CHGNet 0.3.0 (machine-learned potential) gives IrCu2 in P-3m1 (remark: without LO-TO splitting) a highest Γ-point phonon frequency of 229 cm-1.
PET-OMAD-S (machine-learned potential) predicts that B2 LaMg in Pm-3m, no. 221 (under biaxial strain of -3% in the (001) plane, other dimensions fixed) (remark: without LO-TO splitting) has a highest Γ-point phonon frequency of 210 cm-1.
DFT-r2SCAN gives INaSiSr2 in P4mm, no. 99 (+2% uniaxial deformation along [001], cell otherwise fixed) (remark: without LO-TO splitting) a highest Γ-point phonon frequency of 254 cm-1.
GFN1-xTB (tight binding) gives the tin silicide SnSi3 in P-4m2, no. 115 (+1% (110) biaxial strain) (remark: without LO-TO splitting) a highest Γ-point phonon frequency of 448 cm-1.
MACE-MPA-0 (machine-learned potential) gives the lithium zinc phosphide LiZnP in F-43m, no. 216 (remark: without LO-TO splitting) a highest Γ-point phonon frequency of 356 cm-1. As measured, LiZnP (F-43m) has a highest zone-centre phonon of 363 cm⁻¹ (Raman scattering).
PBE+D3(BJ) predicts that Al2PSb in P-4m2 (remark: without LO-TO splitting) has a highest Γ-point phonon frequency of 394 cm-1.
PET-OMAD-S+D3(BJ) (machine-learned potential) predicts that Cu2InAlO4 in P-3m1 (remark: without LO-TO splitting) has a highest Γ-point phonon frequency of 760 cm-1.
PBE+D3 predicts that a two-dimensional (2D) nanosheet of H2O2Zn (biaxial in-plane strain ε = +0.5%) (remark: without LO-TO splitting) has a highest Γ-point phonon frequency of 3690 cm-1.
DFT-PBEsol predicts that alpha-C2La (+1.6% uniaxial deformation along [001], cell otherwise fixed) (remark: without LO-TO splitting) has a highest Γ-point phonon frequency of 1638 cm-1.
PBE+D3(BJ) gives GaAlSb2 in P-4m2 (remark: without LO-TO splitting) a highest Γ-point phonon frequency of 329 cm-1.
PET-OMat-S (machine-learned potential) predicts that the titanium vanadium carbide TiVC in P3m1, no. 156 (remark: without LO-TO splitting) has a highest Γ-point phonon frequency of 626 cm-1.
DFT (LDA) predicts that Al3As2Sb in Imm2, no. 44 (uniaxially strained by +2.4% along [100]) (remark: without LO-TO splitting) has a highest Γ-point phonon frequency of 356 cm-1.